First-principles data

- tetragonal AsBiFeS (P4/nmm): SevenNet-l3i5 (machine-learned potential) V/N 18.1 Å3/atom
- hexagonal CoCuGe$_2$Mn$_2$ (P-6m2), +0.8% uniaxial strain parallel to [1-100]: MACE-MPA-0 (machine-learned potential) V/N 13.2 Å3/atom
- orthorhombic MoO$_9$W$_2$ (Cmmm), (001)-plane biaxial strain: -3%: GGA-PBEsol V/N 14.2 Å3/atom
- Hf2ZrCN2 (Imm2): PET-OMAD-S (machine-learned potential) V/N 11.8 Å3/atom
- BaPbTi2O6 (P4/mmm): MACE-MPA-0 (machine-learned potential) V/N 12.8 Å3/atom
- orthorhombic ordered GeHf$_{0.5}$Ti$_{0.5}$O$_3$ (Amm2): MACE-MPA-0 (machine-learned potential) V/N 13.5 Å3/atom
- tetragonal GeSb$_2$Se$_4$ (I-4m2): r²SCAN V/N 26.1 Å3/atom
- trigonal CdS$_3$Te$_3$Zn$_5$ (P3m1): PET-OMAD-S (machine-learned potential) V/N 24.3 Å3/atom
- rhombohedral CdPbSSe (R3m): vdW-DF-C09 V/N 24.3 Å3/atom
- trigonal ordered In$_{0.5}$Ga$_{0.25}$Al$_{0.25}$N (P3m1): GGA-PBE V/N 13.6 Å3/atom
- scheelite-type KO$_4$Ru, (110)-plane biaxial strain: +4.5%: SevenNet-0 (machine-learned potential) V/N 19.2 Å3/atom; vs measured: unstrained KO4Ru (I41/a): volume = 17.03 Å³/atom (diffraction)
- monoclinic ordered Hg$_{0.25}$Zn$_{0.75}$S$_{0.5}$Se$_{0.5}$ (Cm): r²SCAN V/N 22.6 Å3/atom
- A7 Sb, (0001)-plane biaxial strain: +2%: r²SCAN V/N 32.0 Å3/atom; vs measured: unstrained Sb (R-3m): volume = 30.14 Å³/atom (diffraction)
- tetragonal Ba$_8$H$_2$OSb$_4$ (I4/mmm), (001)-plane biaxial strain: +1.2%: GGA-PBEsol V/N 34.1 Å3/atom
- SnSi3C4 (Pmm2): r²SCAN+D3(BJ) V/N 11.5 Å3/atom
- cubic InO$_6$Sr$_2$Ta (Fm-3m): GGA-PBE V/N 14.0 Å3/atom; vs measured: volume = 13.84 Å³/atom (diffraction)
- tetragonal As$_3$K$_5$Sr$_2$ (I4/mmm): LDA V/N 33.0 Å3/atom
- rhombohedral O$_3$SnSr (R-3), -3% uniaxial strain parallel to [0001]: PBE+D3 V/N 15.0 Å3/atom; vs measured: unstrained O3SnSr (Pnma): volume = 13.13 Å³/atom (diffraction)
- B2 AlRu (Pm-3m), 2 GPa: LDA V/N 12.8 Å3/atom; vs measured: AlRu (Pm-3m) at ambient pressure: volume = 13.39 Å³/atom (diffraction)
- monoclinic CoNi$_3$Si$_4$ (Pm): CHGNet 0.3.0 (machine-learned potential) (remark: doubtful: it relaxed to a cell whose proportions differ from the given one's by over 8%) V/N 12.0 Å3/atom
- rhombohedral BiPPbSn (R3m), 2 GPa: GGA-PBE V/N 32.2 Å3/atom
- monoclinic Al$_2$Ga$_2$InN$_6$Y (Cm): GGA-PBEsol V/N 12.7 Å3/atom
- monoclinic Ge$_6$SSe$_3$Te$_2$ (Pm): GGA-PBEsol V/N 22.8 Å3/atom
- CeMg2Si2-type As$_2$BaPd$_2$: GGA-PBE V/N 22.6 Å3/atom
- orthorhombic N$_5$Nb$_3$V$_2$ (Amm2), (100)-plane biaxial strain: -1%: PET-OMat-S (machine-learned potential) V/N 10.0 Å3/atom
- tetragonal Fe (I4/mmm): r²SCAN V/N 11.4 Å3/atom; vs measured: Fe (Im-3m): volume = 11.78 Å³/atom (298 K, diffraction)
- high-temperature tetragonal NbO$_5$P: GGA-PBE V/N 12.6 Å3/atom; vs measured: NbO5P (P4/n): volume = 11.97 Å³/atom (diffraction)
- tetragonal S$_4$SiTi (P-4m2): SevenNet-l3i5+D3(BJ) (machine-learned potential) V/N 21.9 Å3/atom
- orthorhombic ordered Si$_{0.5}$Ge$_{0.5}$ (Ama2), -1.6% uniaxial strain parallel to [100]: PET-MAD-S 1.6 (machine-learned potential) V/N 21.2 Å3/atom
- hexagonal GaTe (P6$_3$mc): vdW-DF-C09 V/N 30.4 Å3/atom; vs measured: GaTe (C2/m): volume = 29.94 Å³/atom (diffraction)
- trigonal GaN$_6$Sc$_2$Y$_3$ (P3m1): PET-OMAD-S (machine-learned potential) V/N 12.4 Å3/atom
- CrO3 (Ama2): PET-OMAD-S+D3(BJ) (machine-learned potential) V/N 13.8 Å3/atom; vs measured: volume = 14.71 Å³/atom (diffraction)